Computed values

Nb2N3 in Pnma by r²SCAN, for the best-conducting or the mean polarisation (remark: above a zero of ε1 at 0.76 eV that is too damped to count) -> first plasmon energy E_p (best-conducting or mean polarisation) 13.81 eV
Pb2O3 (dilead trioxide) in R-3c by r²SCAN -> V/N 16.2 Å³/atom; vs measured: Pb2O3 (P21/c): volume = 15.28 Å³/atom (diffraction)
Pb4Sn2SbAsO13 in C2 by HSE06 -> computed energy band gap 2.23 eV
Ac4Cd3In5 in P3m1 by PBEsol -> elastic shear modulus 33 GPa, modulus of elasticity in tension 82 GPa
AlB2 in I41/amd by r²SCAN -> elastic shear modulus 116 GPa, modulus of elasticity in tension 294 GPa; vs measured: AlB2 (P6/mmm): Young's modulus = 500 GPa (single crystal, platelets, tensile, in platelet plane)
AgScS2 in P3m1 by r²SCAN+rVV10 -> total magnetic moment per atom 0.00 μB/atom
FeCoSi2 in R3, (2-1-13) surface plane by r²SCAN -> surface energy 2.40 J/m2
ThOs4Sb12 in Im-3, temperature: 300 by r²SCAN -> κ_L along the highest-κ direction at 300 K (r2SCAN, BTE) 0.87 W/(m·K), isotropic average of the lattice thermal conductivity tensor at 300 K without isotopic disorder (phonon Boltzmann equation, r2SCAN meta-GGA) 0.90 W/(m·K), 4-phonon to total scattering rate ratio τ_4ph⁻¹/τ_tot⁻¹ for heat-carrying modes at 300 K (r2SCAN) 15 %, Λ at κ_cum/κ_L = 0.5 (r2SCAN phonon BTE, 300 K) 3.1 nm, aa component of the lattice thermal conductivity tensor at 300 K (BTE with r2SCAN force constants) 0.87 W/(m·K), lattice thermal cond. κ_latt ∥ b (T = 300 K, r2SCAN, Boltzmann eq.) 0.87 W/(m·K)
YScTe6 in Pmmn by r²SCAN+rVV10 -> elastic shear modulus 23 GPa, modulus of elasticity in tension 60 GPa
ZrCuAl4 in I4/mmm, (112) surface plane by r²SCAN -> vacuum work function 4.20 eV
CuBS2 in R3c by r²SCAN -> crystal density 3.24 g/cc, energy relative to competing phases 110 meV/atom, cohesive energy (E_coh) 4.33 eV/atom
L12 zirconium trialuminide by r²SCAN -> crystal density 4.19 g/cc, energy relative to competing phases 24 meV/atom, cohesive energy (E_coh) 4.62 eV/atom, density of states at the Fermi level 0.42 per eV per atom; vs measured: ZrAl3 (I4/mmm): density = 4.098 g/cm³ (X-ray density)